Computed values

Task: estimate the PBE+D2 result for CaMn2Se3 (P-3m1) (remark: not the ground state).
Answer: density of electronic states g(E) within roughly 0.2 eV on either side of the Fermi level 0.223 states/eV per atom, spin polarisation near the Fermi level 23.04 % and largest local magnetic moment (spin contribution) 4.306 μ_B

Task: estimate the HSE06 result for Hf3Se8Zr (P-42m).
Answer: theoretical minimum direct energy gap 1.164 eV

Q: What does PET-MAD-S 1.6 (machine-learned potential) give for GaN3Sb2 (P3m1)?
A: The atomic volume is 18.1 Å³ per atom.

Q: What does PBEsol give for a sheet of AsSbSeTe2 (+1.5% biaxial strain in its plane)?
A: The total energy per atom referenced to zero strain is 3.697 meV/atom and the mean normal membrane stress (tension positive) is 1.361 N/m.

Task: estimate the revPBE result for Al2Co2CuIr (P-4m2) (remark: not the ground state; doubtful).
Answer: atomic volume 15.9 Å³ per atom

Q: What does SevenNet-0 (machine-learned potential) give for Cu2SSe (P-6m2) (at 6 GPa)?
A: The atomic volume is 17.5 Å³ per atom.

Q: What does optB86b-vdW give for Al5Co2MnNiPt (Pm)?
A: The density of electronic states g(E) within roughly 0.2 eV on either side of the Fermi level is 0.482 states/eV per atom, the spin polarisation near the Fermi level is -7.14 % and the largest local magnetic moment (spin contribution) is 1.084 μ_B.

Task: estimate the PBE+D3(BJ) result for β-GaSe (P6_3/mmc) ((0001)-plane biaxial strain: +2.4%).
Answer: lowest zone-center optical phonon frequency (negative if imaginary) 14.95 1/cm

Q: What does HSE06@PBE give for a sheet of BiSb3Te6?
A: The theoretical minimum direct energy gap is 1.237 eV.

Task: estimate the PBE result for AlGaO3 (R3c).
Answer: atomic volume 9.4 Å³ per atom

Task: estimate the PBEsol result for La3Tl (Pm-3m) ((001)-plane biaxial strain: +1.5%).
Answer: atomic volume 31.1 Å³ per atom
When unstrained La3Tl (Pm-3m) is measured, the volume is 32.39 Å³/atom (diffraction).

Q: What does PBE give for Au2CaHfSn4 (P4/mmm) (remark: doubtful: it includes the strain energy of another functional's geometry)?
A: The formation energy is -0.31 eV per atom.

Task: estimate the PBEsol result for NbMoAl6 (Cmmm).
Answer: ΘD (elastic) 596.6 K

Task: estimate the SCAN result for antifluorite Na2Te (uniaxially strained by +1.6% along [111]) (remark: doubtful: the cell may not be fully relaxed).
Answer: atomic volume 31.9 Å³ per atom
When unstrained Na2Te (Fm-3m) is measured, the volume is 32.42 Å³/atom (diffraction).

Q: What does PBEsol give for Ge2Si2TaW (C2/m) ((010)-plane biaxial strain: +2%)?
A: The d_max from Si to its first coordination shell is 2.794 Å and the strain perpendicular to the (010) plane is -1.655 %.

Task: estimate the PBEsol result for rock-salt LuS (Fm-3m).
Answer: atomic volume 18.7 Å³ per atom
In the lab, it shows a volume of 18.85 Å³/atom (diffraction).

Q: What does PBEsol give for Sr2Y2CP2 (P-6m2) (-1.5% uniaxial strain along [1-100])?
A: The theoretical bandgap is 0.00 eV.

Q: What does MACE-MPA-0 (machine-learned potential) give for H6LaO6Y (P-6) (remark: doubtful: the cell is unstable against strain in DFT)?
A: The B0 is 68 GPa.

Task: estimate the LDA result for Hg4SSe3 (Cm).
Answer: atomic volume 27.2 Å³ per atom

Q: What does revTPSS give for AlSe3Y (P6_3/mmc)?
A: The theoretical bandgap is 0.36 eV.

Q: What does WC give for CaF2-type NiSi2?
A: The density of electronic states g(E) within roughly 0.2 eV on either side of the Fermi level is 0.304 states/eV per atom and the mean magnitude of the group velocity on the Fermi surface is 6.854 10⁵ m/s.

Q: What does PET-OMat-S+D3(BJ) (machine-learned potential) give for BaO6PbZr2 (Pmm2)?
A: The atomic volume is 14.8 Å³ per atom.

Q: What does r²SCAN give for Cu2LaSi2 (I4/mmm) (remark: without LO-TO splitting)?
A: The highest phonon wavenumber at q = 0 (without LO–TO splitting) is 367 1/cm.

Q: What does LDA give for Cu2GaInO4 (P-3m1)?
A: The formation energy is -1.36 eV per atom.

Q: What does PBEsol give for O9ReW2 (Cmmm)?
A: The ρ is 6.460 g/cm^3, the average nearest-neighbour interatomic distance is 1.892 Å, the unit cell dimension a is 7.412 Å, the b-axis lattice constant is 12.76 Å, the unit-cell edge length c is 3.794 Å and the mean distance d_avg of the 6 nearest atoms from the Re site is 1.886 Å.

Task: estimate the PBEsol result for AuBiPdSn (P3m1).
Answer: density of electronic states g(E) within roughly 0.2 eV on either side of the Fermi level 0.421 states/eV per atom, direction-averaged Drude plasma frequency 6.812 eV, in-plane Drude plasma frequency 7.223 eV, unscreened plasma frequency along c 5.905 eV, mean ρ0 × λ over crystal directions 10.88 10⁻¹⁶ Ω m² and basal-plane resistivity scaling figure of merit (ρ0λ) 9.696 10⁻¹⁶ Ω m²

Task: estimate the PBEsol result for SiTa2V3 (P6_3/mmc).
Answer: theoretical bandgap 0.00 eV

Q: What does r²SCAN give for A15 Nb3Ga (Pm-3n)?
A: The density of electronic states g(E) within roughly 0.2 eV on either side of the Fermi level is 1.418 states/eV per atom.

Q: What does r2SCANh give for CrGeTe3 (R-3)?
A: The net magnetization is 0.60 μB per atom.
In experiments on CrGeTe3 (R-3), the net moment is 0.6 μB/atom (roughly, at 2 K, by SQUID magnetometry, on a single crystal).

Task: estimate the PBEsol result for Hf2N4NbZr (Cmmm) (uniaxially strained by +2.4% along [010]).
Answer: density of electronic states g(E) within roughly 0.2 eV on either side of the Fermi level 0.367 states/eV per atom, total energy per atom referenced to zero strain 10.79 meV/atom and tension-positive uniaxial stress 12.77 GPa

Q: What does PET-OMat-S (machine-learned potential) give for Ca3O7PV (I4mm)?
A: The atomic volume is 11.6 Å³ per atom.

Task: estimate the PET-OMat-S (machine-learned potential) result for AsIn5Sb4 (R3m) (uniaxially strained by +1.5% along [0001]).
Answer: atomic volume 35.4 Å³ per atom